How well do first-principles methods describe Ho4Ni10Ga21 (C2/m)?

### Volume
| source | value | notes |
|---|---|---|
| DFT (r2SCAN) | 14.97 Å³/atom | calculated |
| measured | 15.07 Å³/atom | diffraction |